Crystal & Space group & Functional & Volume [Å3/atom] & measured \\
\hline
HfZrCN & R3m & PBE & 12 & - \\
cubic Laves phase MgZn₂ & - & PBE & 17 & MgZn2 (P63/mmc): volume = 16.23 Å³/atom (diffraction) \\